DFT results

* ZnRh2Sc (P4/mmm): r2SCAN electrons per atom (filled shells, Sc 3d) 1.9, band centre from the Fermi level (filled shells, Sc 3d) -2.69 eV, electrons per atom (filled shells, Rh 4d) 8.6, band centre from the Fermi level (filled shells, Rh 4d) -2.30 eV, electrons per atom (filled shells, Zn 3d) 10, band centre from the Fermi level (filled shells, Zn 3d) -6.81 eV
* Mo3Zr2Si4 (P2_1/c): r2SCAN calculated band gap 0.00 eV
* Rb2GeSe3 (C2/m): r²SCAN+rVV10 volume 33.5 Å³/atom; vs experiment: volume = 33.99 Å³/atom (diffraction)
* AgCe2CsS5 (I4/mcm): r2SCAN r2SCAN gap without the coupling 0.42 eV
* Pt3CoSc4 (Pmmm): r2SCAN largest spin moment within a sphere 1.63 μB
* SrK2P2O7 (P2_1/c): HSE06 calculated band gap 6.70 eV
* NiCo3Mg2 (R-3m): r2SCAN site moments (Mg) -0.09 μB, site moments (Co) 1.82 μB, site moments (Ni) 0.56 μB
* ordered Ba0.8Ca0.2ZrO3 (P4/mmm): r2SCAN electron density of states mass 1.4 m_e, effective density of conduction states at 300 K 4e+19 per cm³, distance to the next conduction band 0.00 eV, hole mass 2.6 m_e, hole density of states mass 4.0 m_e, effective density of valence states at 300 K 2e+20 per cm³
* K3FrH4 (I4/mmm): HSE06 calculated band gap 3.30 eV
* PbCoS2O8 (C2/m): r²SCAN+U energy above hull 10 meV/atom, density 4.77 g/cm³, formation energy with spin-orbit coupling -1.577 eV/atom
* In4IrNiY2 (Amm2): r2SCAN bulk modulus 97 GPa
* RbFeF4 (Pmmn): HSE06 calculated band gap 4.87 eV
* RuP3 (P-1): GW (G₀W₀@r²SCAN) calculated least direct gap 1.62 eV, quasiparticle weight at valence top 0.75, quasiparticle weight at conduction bottom 0.77, calculated band gap with spin-orbit coupling 1.45 eV, calculated least direct gap with spin-orbit coupling 1.61 eV
* GaAu4Cu4 (I4/mmm): r2SCAN plasma frequency 7.36 eV, rms Fermi velocity 10.2 ×10⁵ m/s, resistivity times mean free path 9.67 ×10⁻¹⁶ Ω m², lowest plasma frequency 7.23 eV, highest plasma frequency 7.60 eV, resistivity times mean free path along best axis 9.28 ×10⁻¹⁶ Ω m²
* YCsSe4 (P4/nbm): r²SCAN+rVV10 mean Bader basin volume (Cs) 38.5 Å³, mean Bader basin volume (Y) 15.0 Å³, mean Bader basin volume (Se) 30.1 Å³
* Cu3ScGe2 (C2/m): r2SCAN unscreened plasma energy of free electrons 4.16 eV, least unscreened plasma energy over polarisations 2.93 eV, lowest plasmon 16.05 eV, plasmonic quality −ε1/ε2 at 633 nm 0.10, sunlight absorbed by an opaque piece 42 %, daylight through a 10 nm film 23 %
* Co6MgAs2P2 (Amm2): r2SCAN formation energy -0.33 eV/atom
* Ir5TiMg2B2 (P4/mbm): r2SCAN calculated band gap 0.00 eV
* MoSe4Cl (P-1): r²SCAN+rVV10 mean Bader charge (Mo) 1.20 e, mean Bader charge (Se) -0.16 e, mean Bader charge (Cl) -0.57 e
* NiLa2B10 (Pbam): r2SCAN plasma frequency 2.72 eV, rms Fermi velocity 4.03 ×10⁵ m/s, resistivity times mean free path 29.4 ×10⁻¹⁶ Ω m², lowest plasma frequency 2.55 eV, highest plasma frequency 2.94 eV, resistivity times mean free path along best axis 25.6 ×10⁻¹⁶ Ω m²
* Au3CsSe2 (P-3m1): HSE06 calculated least direct gap 2.65 eV, calculated band gap with spin-orbit coupling 2.28 eV, calculated least direct gap with spin-orbit coupling 2.33 eV
* Pt4PdTa (C2/m): r2SCAN reflectance (450 nm) 59 %, reflectance (550 nm) 58 %, reflectance (633 nm) 59 %, reflectance (650 nm) 59 %
* CrSnP2O8 (P2_1/m): r²SCAN+U bulk modulus 42 GPa
* Tl5SbS6 (C2/m): r²SCAN+rVV10 field gradient Vzz (Sb) 1.64 ×10²¹ V/m², field gradient's asymmetry (Sb) 0.32, quadrupole coupling size (Sb) 21.6 MHz, highest NQR line (Sb) 6.34 MHz